Computed values

1. tetragonal NbYO$_{4}$, under biaxial strain of -1% in the (001) plane: DFT-HSE06 calculated direct gap E$_{g}$,dir 5.690 eV, optical transition energy (median) 9.925 eV [measured: unstrained NbYO4 (monoclinic fergusonite, C2/c): band gap 4.56 eV (powder, 300 K, diffuse reflectance)]
2. Pd$_{2}$Cr (Fmmm, no. 69): DFT (LDA) net magnetic moment μ 0.0 μB/atom
3. C$_{10}$H$_{2}$Cl$_{2}$O$_{2}$S$_{2}$ (C2/c, no. 15): HSE06+D3 calculated bandgap 1.8 eV
4. Rb$_{2}$SI$_{4}$ (I4/mmm, no. 139): DFT-PBEsol (remark: doubtful) harmonic mean of the directional hole effective masses 0.703 mₑ
5. Al$_{6}$Cu$_{2}$AgCo (P3m1, no. 156): r2SCAN+rVV10 cell volume per atom 15 Å³/atom
6. Hf2Zr2NbS10 (P3m1), at 2 GPa: HSE06+D3(BJ) calculated bandgap 0.0 eV
7. La$_{7}$O$_{5}$F$_{11}$ (C2, no. 5): DFT-r2SCAN conduction-band effective mass 1.74 mₑ
8. TaS3 (P21/m): r2SCAN+D3(BJ) heat of formation -1.0 eV/atom
9. ZnMg$_{5}$Ca$_{8}$ (Cmmm, no. 65), pressurized to 4 GPa: DFT-r2SCAN cell volume per atom 28 Å³/atom
10. Zn4S3Se (Amm2): LMBJ calculated bandgap 1.2 eV
11. Co$_{6}$WTa (Pmm2, no. 25), under biaxial strain of +1% in the (001) plane: DFT-HSE06 calculated bandgap 0.0 eV
12. Zn$_{3}$Hg$_{3}$S$_{4}$Se$_{2}$ (P3m1, no. 156), [11-20] axis strained uniaxially by -1.5%: DFT-HSE06 calculated direct gap E$_{g}$,dir 0.681 eV, energy difference ΔE with respect to the unstrained lattice 1.058 meV/atom, uniaxial normal stress (compression negative) -0.905 GPa
13. Ni: DFT-r2SCAN single-crystal elastic constant C12 170.8 GPa, single-crystal elastic constant C44 143.4 GPa, maximum local spin moment 0.759 μB, VRH Poisson's ratio 0.290, polycrystalline P-wave velocity 6.198 km/s, transverse wave speed c$_{T}$ in a polycrystalline solid 3.373 km/s [measured: C12 147.3 GPa (single crystal, 293 K, adiabatic), C44 122 GPa (single crystal, 298 K, zero magnetic field), ordered moment 0.6 μB (for Ni, reduced to saturation at 0 K), Poisson's ratio 0.312 (polycrystal, 293 K, soft), longitudinal speed of sound 5608 m/s (293 K, unmagnetised, soft), transverse speed of sound 2929 m/s, or 2.929 km/s (293 K, unmagnetised, soft)]
14. Ta$_{2}$Ca$_{2}$O$_{7}$ (C2/m, no. 12): DFT-PBEsol cell volume per atom 16 Å³/atom [measured: Ta2Ca2O7 (Fd-3m): volume 12.67 Å³/atom (diffraction)]
15. Ba2Sc2O5 (P4/mmm), at 9 GPa: HLE16 (remark: doubtful) harmonic mean of the directional hole effective masses 1.472 mₑ
16. BaCF (C2/m, no. 12), +1.5% shear deformation between [100] and [010]: r2SCANh calculated bandgap 4.4 eV
17. Au$_{4}$Mo (C2/m, no. 12), under biaxial strain of +1% in the (010) plane: DFT-PBEsol longest center-to-vertex distance in the Mo coordination polyhedron 2.865 angstrom, (010) out-of-plane strain -1.512 %
18. ScN (P-6m2, no. 187): DFT (LDA) cell volume per atom 11 Å³/atom [measured: ScN (Fm-3m): volume 11.46 Å³/atom (diffraction)]
19. InNiY (P6$_{3}$/mmc, no. 194): MS0 (remark: doubtful: it includes the strain energy of another functional's geometry) energy difference ΔE with respect to the P-62m phase 105.7 meV/atom
20. Al$_{3}$CuNiPdZr$_{3}$ (P-6, no. 174), under biaxial strain of +0.75% in the (11-20) plane: HSEsol+SOC calculated bandgap 0.0 eV
21. Ga$_{2}$AgPt$_{4}$Fe (P4/mmm, no. 123): DFT-PBEsol (remark: not the ground state) cell volume per atom 15 Å³/atom
22. BiLuMg$_{2}$O$_{6}$ (R3, no. 146): mBJ calculated direct gap E$_{g}$,dir 2.794 eV
23. Pt$_{3}$Co$_{4}$ (I4/mmm, no. 139): DFT-PBEsol net magnetic moment μ 1.1 μB/atom
24. CoAl4Ni2Cu (P4mm): DFT-PBEsol single-crystal elastic constant C13 138.3 GPa, single-crystal elastic constant C33 211.3 GPa, single-crystal elastic constant C44 126.0 GPa, maximum local spin moment 0.479 μB, VRH Poisson's ratio 0.295, polycrystalline P-wave velocity 6.643 km/s